Computed values

## Mg2 Se3 Te3 Zn4 (P3m1)
PBEsol results
ΔHf: -0.65 eV/atom

## Ba1 Hf2 O6 Sr1 (P4/nbm)
LDA results
remark: doubtful
orientationally averaged effective hole mass (harmonic average): 1.965 mₑ

## As1 Ga1 In1 Sb1 (C2/m)
PBEsol results
calculated band gap Eg: 0.00 eV

## ordered In0.5Ga0.5Se (R3m), (0001) in-plane biaxial strain of -2.4%
PBEsol+D3(BJ) results
strain energy: 9.998 meV/atom
half-trace of the in-plane stress tensor (compression negative): -2.657 GPa

## ordered W0.75Mo0.25 (C2/m), R-3m ordering
PBEsol results
V/N: 15.6 Å^3/atom

## Hf1 O6 Sr2 Zr1 (P4/m)
r2SCAN results
orientationally averaged effective hole mass (harmonic average): 1.267 mₑ

## Ga2PAs (Cm), +1.5% uniaxial strain along [100]
GFN1-xTB (tight binding) results
strain energy: 1.443 meV/atom
axial stress under uniaxial loading (tensile positive): 1.336 GPa

## Ge1 Te1, nanosheet
PBEsol results
calculated band gap Eg: 0.65 eV

## MgCd4Zn3O8 (Pm), +2.4% uniaxial strain along [001], other dimensions held
SevenNet-0 (machine-learned potential) results
strain energy: 3.828 meV/atom
axial stress under uniaxial loading (tensile positive): 3.488 GPa

## Ni2 O6 Re1 (P42/mnm)
PBE+U results
V/N: 10.8 Å^3/atom

## Ir4 Pd1 Si1 (P-6m2)
PET-OMat-S (machine-learned potential) results
bulk elastic modulus: 271 GPa

## W2SbP2 (P63/mmc)
LDA results
density of states N(E) averaged over approximately EF ± 0.2 eV: 0.691 states/eV per atom

## Fe (Fm-3m)
PET-OMat-S (machine-learned potential) results
Voigt–Reuss–Hill shear modulus: 99.82 GPa
VRH-averaged elastic modulus E: 229.0 GPa
total energy with respect to the body-centered cubic phase: 100.2 meV/atom
measured: Fe (bcc, Im-3m): Young's modulus = 200 GPa (average); Fe (α, Im-3m): shear modulus = 82 GPa (293 K)

## N2 Si1 Zn1 (P3m1)
PBEsol results
remark: without LO-TO splitting
maximum zone-center phonon frequency (no LO-TO splitting): 999 cm⁻¹

## Ta2O5 (Pmmn), -0.75% uniaxial strain along [010]
PBE results
d_max from O to its first coordination shell: 2.206 angstrom
average transverse strain: 0.257 %

## Mg3 S2 Te1 (P3m1)
LDA results
Debye temperature ΘD from the average sound velocity: 265.8 K

## 1T-HfSe2 (P-3m1)
LDA results
remark: without LO-TO splitting
maximum zone-center phonon frequency (no LO-TO splitting): 220 cm⁻¹

## Cu5 In3 O4 (Cm), at 7.5 GPa
PBE results
remark: doubtful
density of states N(E) averaged over approximately EF ± 0.4 eV: 0.185 states/eV per atom

## ZnGeO3 ilmenite, (10-10) in-plane biaxial strain of -1%
PET-OMAD-S (machine-learned potential) results
V/N: 9.8 Å^3/atom

## Ga2SeTe2, sheet, on the lattice of Sb2SeTe2
LDA (VWN) results
remark: doubtful
density of states N(E) averaged over approximately EF ± 0.2 eV: 0.724 states/eV per atom

## cubic perovskite CsCdCl3, (001) in-plane biaxial strain of +1.5%
SevenNet-l3i5+D3(BJ) (machine-learned potential) results
strain energy: 2.387 meV/atom
half-trace of the in-plane stress tensor (compression negative): 0.846 GPa

## Hg1 Pb1 Se2 (P3m1)
rev-vdW-DF2 results
orientationally averaged effective hole mass (harmonic average): 0.566 mₑ

## S1 Sn1, nanosheet, in the PbS lattice
r2SCAN results
E_vac − E_VBM: 4.95 eV

## Al1 Se3 Y1 (R3c)
MACE-MPA-0 (machine-learned potential) results
V/N: 24.8 Å^3/atom

## CuPt-ordered Ga0.5Al0.5As
PBE results
V/N: 23.8 Å^3/atom

## bcc Li
LDA results
density of states N(E) averaged over approximately EF ± 0.2 eV: 0.492 states/eV per atom
mean Fermi velocity ⟨vF⟩: 8.171 10⁵ m/s

## Tl2VCS (P-6m2)
LDA results
magnetization M: 0.00 μB/atom

## Cu2 Ta1 Zr1 (P4mm)
PBEsol results
V/N: 15.7 Å^3/atom

## wurtzite MgO (P63mc), +0.8% strain applied along the [0001] axis
PBE results
V/N: 12.6 Å^3/atom
measured: unstrained MgO (Fm-3m): volume = 9.28 Å³/atom (77 K, diffraction)

## beta-Ti3Au, (001) in-plane biaxial strain of +1.6%
EAM (force field) results
V/N: 18.8 Å^3/atom
measured: unstrained Ti3Au (Pm-3n): volume = 16.54 Å³/atom (diffraction)

## Ga1 Nb2 O8 Sc1 (C222)
HSE06 results
calculated band gap Eg: 3.33 eV

## BiSbSTe2 (Cm)
HSE06@PBE results
calculated band gap Eg: 0.60 eV